Computed values

[r2SCAN] Ni3Al2ZnGa (space group C2/m): density of states within about 0.4 eV of the Fermi level = 0.468 states/eV per atom, energy of mixing from Ni3Zn3Ga and Ni3Al3Ga in the R-3m structure = 5.316 meV/atom
[PBEsol] V4Cr2Mn3 (space group P-3m1): lowest optical phonon at the zone centre (negative if imaginary) = 191.0 cm⁻¹
[rev-vdW-DF2] TaSnPtS6, neutral sulfur-site vacancy (next to 1 Pt and 2 Sn) in a sheet, 27-atom cell: density of states within about 0.4 eV of the Fermi level = 0.255 states/eV per atom
[PBEsol+U] CsVI3 (space group P63/mmc), (10-10) surface, 13.8 Å film (remark: not the ground state; doubtful: it includes the strain energy of another functional's geometry): surface energy = 0.07 J/m2
[PBEsol] Sr2NiCuP2 (space group P-6m2), (11-20) surface, 9.9 Å film: surface energy = 1.13 J/m2
[r2SCAN] TiRuCoAl (110) surface (space group F-43m), 4.2 Å film (remark: doubtful: the k-mesh, or the interpolation on it, may be too coarse): density of states within about 0.2 eV of the Fermi level = 0.695 states/eV per atom
[r2SCAN] LaSnSe (space group I4/mmm), neutral tin interstitial, 30-atom cell: density of states within about 0.4 eV of the Fermi level = 0.253 states/eV per atom
[HSEsol] Cd2Hg3ZnSe6 (space group P3m1): calculated widest gap near the Fermi level = 0.449 eV, calculated gap between filled and empty levels = 0.449 eV
[PBEsol] IrPd3Ni4Si8 (space group Cm), neutral palladium-site vacancy (next to 2 Ni, 2 Pd and 6 Si), 32-atom cell: density of states within about 0.4 eV of the Fermi level = 0.295 states/eV per atom
[HSE06] YbNiGa (space group Pnma), (001) surface, 3.7 Å film: calculated band gap = 0.00 eV
[r2SCAN] CaB2S4 (space group Cc), neutral sulfur-site vacancy (site 4 of 4), 42-atom cell: mean outward shift of the defect site's first shell of neighbours = -0.466 Å, largest shift of a host atom = 1.467 Å
[HSE06] Sn2TiO4 (space group P42/mbc), Te substituting for Sn, 1 in 8: calculated widest gap near the Fermi level = 0.835 eV, calculated gap between filled and empty levels = 0.835 eV; vs experimental value: Sn2TiO4 (P42/mbc): optical gap 1.5 eV (roughly, the onset of the photovoltage, at an unstated temperature, by surface photovoltage spectroscopy, on a powder)